At the HSE03+SOC level, BaRhZn2 intermetallic [R-3m, rhombohedral] shows a calculated electronic band gap of 0.00 eV.

According to DFT-r2SCAN, rock-salt SnTe [Fm-3m] (+2% uniaxial strain along [110]) has a calculated electronic band gap of 0.00 eV. Experiment gives unstrained SnTe (Fm-3m) a band gap of 0.3 eV (0 K).

At the optB86b-vdW level, NbV2Au9 intermetallic [P-3m1, trigonal] shows a calculated electronic band gap of 0.00 eV.

At the TPSSh level, ZnHg3SeS2Te [Cm, monoclinic] shows a calculated electronic band gap of 0.42 eV.

At the DFT (LDA) level, SnIn2STe2 [P3m1, trigonal] shows a calculated electronic band gap of 0.00 eV.

At the HISS level, Mo4Ag intermetallic [P-1, triclinic] shows a calculated electronic band gap of 0.00 eV.

According to DFT-PBEsol, α-SnS (external pressure of 3 GPa) has a calculated electronic band gap of 0.21 eV. When SnS (Pnma) at ambient pressure is measured, the band gap is 1.1 eV.

At the DFT-r2SCAN level, CuLuSSe [P3m1, trigonal] shows a calculated electronic band gap of 1.55 eV.

At the MGGAC level, titanium sulfide (TiS3) [Cmcm, orthorhombic] (-0.75% (010) biaxial strain) shows a calculated electronic band gap of 0.60 eV. In experiments on TiS3 (P21/m), the optical gap is 1.07 eV (at an unstated temperature, from the photocurrent's spectrum, on interconnected ribbons).

According to optB86b-vdW, In5P3Sb2 [R3m, rhombohedral] has a calculated electronic band gap of 0.00 eV.

At the DFT-HSE06 level, indium aluminum antimonide (In6AlSb7) [I-4m2, tetragonal] shows a calculated electronic band gap of 0.53 eV.

At the DFT-HSE06 level, Ti2TaRh intermetallic [P4/mmm, tetragonal] shows a calculated electronic band gap of 0.00 eV.

According to DFT (LDA), calcium lithium phosphide (CaLi4P2) [R-3m, rhombohedral] has a calculated electronic band gap of 0.96 eV.

At the r²SCAN0 level, scandium indium aluminum nitride (Sc2InAlN4) [R3m, rhombohedral] shows a calculated electronic band gap of 3.05 eV.

According to GW (G0W0 from r²SCAN), MoSSe [Cm, monoclinic] (+1.5% (100) biaxial strain) has a calculated electronic band gap of 1.17 eV. Experiment gives MoSSe (P3m1) a band gap of 1.96 eV (film, 1 layer, 13 K, scanning tunnelling spectroscopy).

At the DD-r²SCANH level, AlSbO4 [P3_121, trigonal] (cell parameters taken from AlAsO4) shows a calculated electronic band gap of 6.51 eV.

At the DSH level, calcium zirconium tin oxide (CaZrSn2O7) [C2, monoclinic] shows a calculated electronic band gap of 6.17 eV.

At the SCAN level, calcium silver magnesium silicide (CaAgMgSi2) [I-4m2, tetragonal] shows a calculated electronic band gap of 0.00 eV.

At the DFT-HSE06 level, Rb2LiBi intermetallic [Cmcm, orthorhombic] (-2% (001) biaxial strain) shows a calculated electronic band gap of 0.86 eV.

According to mBEEF, NbCoNiAl intermetallic [F-43m, cubic] (external pressure of 6 GPa) has a calculated electronic band gap of 0.00 eV.

According to DFT-HSE06, MgLa2Hg3 intermetallic [P4/mmm, tetragonal] (remark: doubtful: it relaxed to a cell whose proportions differ from the given one's by over 8%) has a calculated electronic band gap of 0.00 eV.

At the BEEF-vdW level, Cu3Au-type Pt3Zr shows a calculated electronic band gap of 0.00 eV.

At the M08-HX level, CuCNSe [P6_3mc, hexagonal] shows a calculated electronic band gap of 5.11 eV.

At the DFT-HSE06 level, Zr3Sc3Ru2Pd4 intermetallic [I4/mmm, tetragonal] (-1.6% (110) biaxial strain) shows a calculated electronic band gap of 0.00 eV.

At the BEEF-vdW level, BaCO3 [Imm2, orthorhombic] shows a calculated electronic band gap of 4.26 eV.

According to WC, hafnium niobium carbide (HfNb2C2) [Immm, orthorhombic] has a calculated electronic band gap of 0.00 eV.

According to rSCAN, cesium silver sulfide (CsAgS) [P-6m2, hexagonal] has a calculated electronic band gap of 0.79 eV.

At the PBEsol+D3(BJ) level, Ga2PSb [I-42d] shows a calculated electronic band gap of 0.74 eV.

At the N12 level, AgAu intermetallic [Pmma, orthorhombic] (cell parameters taken from PdAu) shows a calculated electronic band gap of 0.00 eV.

According to DFT (LDA), TaVMoIr intermetallic [F-43m, cubic] has a calculated electronic band gap of 0.00 eV.

According to HSE12, SbScSe2Te [Cm] has a calculated electronic band gap of 1.32 eV.

According to DFT-PBEsol, V5Co [P2/m] has a calculated electronic band gap of 0.00 eV.